Computed values

GaAlAsSb (Pmm2) | PBEsol | bulk modulus B 60 GPa
Ba2MnOs4Si4 (Cmcm) | PBE | largest single-site spin moment (m_max) 3.840 μ_B
BaAlSiH (P3m1), +1% biaxial strain in the (10-10) plane | GW (G0W0@PBE) (remark: doubtful: the step to a band edge, which was taken from another method's bands, may not hold here) | calculated lowest direct band-gap energy E_dir 1.568 eV
SnSi5 (P3m1) | PBEsol | cell volume per atom 22 Å^3/atom
Cd4SeTe3 (Pmm2) | HSE06@PBE | calculated bandgap energy 1.3 eV
1T-TaSe2 (P-3m1) | optB88-vdW | lowest q = 0 optical phonon frequency ν_opt (minus sign if imaginary) 133.4 cm^-1
In6AlAs7 (Cm) | MACE-MPA-0 (machine-learned potential) | bulk modulus B 55 GPa
CsRbCrF6 (Cmcm) | PBE+U | cell volume per atom 18 Å^3/atom
AlB2N2P (Imm2), -1.2% biaxial strain in the (001) plane | SevenNet-l3i5 (machine-learned potential) | ΔE vs. the undeformed cell 2.496 meV/atom | average in-plane normal stress (+ tensile, − compressive) -2.446 GPa
SnPtSe4 (P3m1), on the lattice of SnPtS4 | r2SCAN+D3(BJ) | mean nearest-neighbor separation 2.556 Å | average Se-site bond length (3 nearest neighbors) 2.557 Å
Ga5InP4As2 (Cm) | revPBE+D3(BJ) | CBM effective mass 0.09 m0
cubic NdNiO3 | PBEsol (remark: not the ground state) | cell volume per atom 10 Å^3/atom; vs expt.: NdNiO3 (Pnma): volume = 11.03 Å³/atom (diffraction)
In6AlGaSe8 (Amm2), on the lattice of In6AlGaTe8 | PBE | calculated bandgap energy 0.9 eV
ZnSn3S4 (R-3m) | PBEsol | electronic DOS in a window of about ±0.2 eV centered on the Fermi energy 0.048 states/eV per atom
NaMgAs (P4/nmm) | PBEsol | lowest q = 0 optical phonon frequency ν_opt (minus sign if imaginary) 89.51 cm^-1
Cd3HgTe4 (P3m1) | B3PW91 | calculated bandgap energy 1.3 eV; vs expt.: Cd0.75Hg0.25Te (alloy, F-43m): optical gap = 1.03 eV (film, electrodeposited, annealed at 300 C, optical absorption)
TiTaAlC (P6_3mc) | PET-MAD-S 1.6 (machine-learned potential) | cell volume per atom 14 Å^3/atom
Sn3TiS4Se4 (P-3m1) | PET-OMAD-S+D3(BJ) (machine-learned potential) | bulk modulus B 44 GPa
FeO (Fm-3m), started as I4/mmm | PBEsol | total magnetic moment per atom 2.0 μB/atom
TaNbCo4 (R-3m), spins alternating (11-20) planes | PBEsol (remark: doubtful) | total magnetic moment per atom 0.1 μB/atom
GaAlAsP (Cm), +3% uniaxial strain along [100], other dimensions held | PBEsol | directionally averaged hole effective mass (harmonic mean) 0.216 m0 | ΔE vs. the undeformed cell 8.501 meV/atom | axial stress under uniaxial loading (tensile positive) 4.139 GPa
TaNbN2 (P-6) | PET-OMat-S (machine-learned potential) | modulus of rigidity (Hill average) 168.9 GPa | polycrystalline Young's modulus (Hill) 425.1 GPa | elastic modulus C11 490.2 GPa | elastic modulus C12 212.8 GPa | elastic modulus C13 158.1 GPa | elastic modulus C33 605.7 GPa
Al3BN4 (P-43m), +3.6% biaxial strain in the (001) plane | r2SCAN | calculated lowest direct band-gap energy E_dir 3.584 eV
Hf2ZrS6, 2D sheet, -2% biaxial strain in its plane | HSE06@PBE | calculated lowest direct band-gap energy E_dir 1.984 eV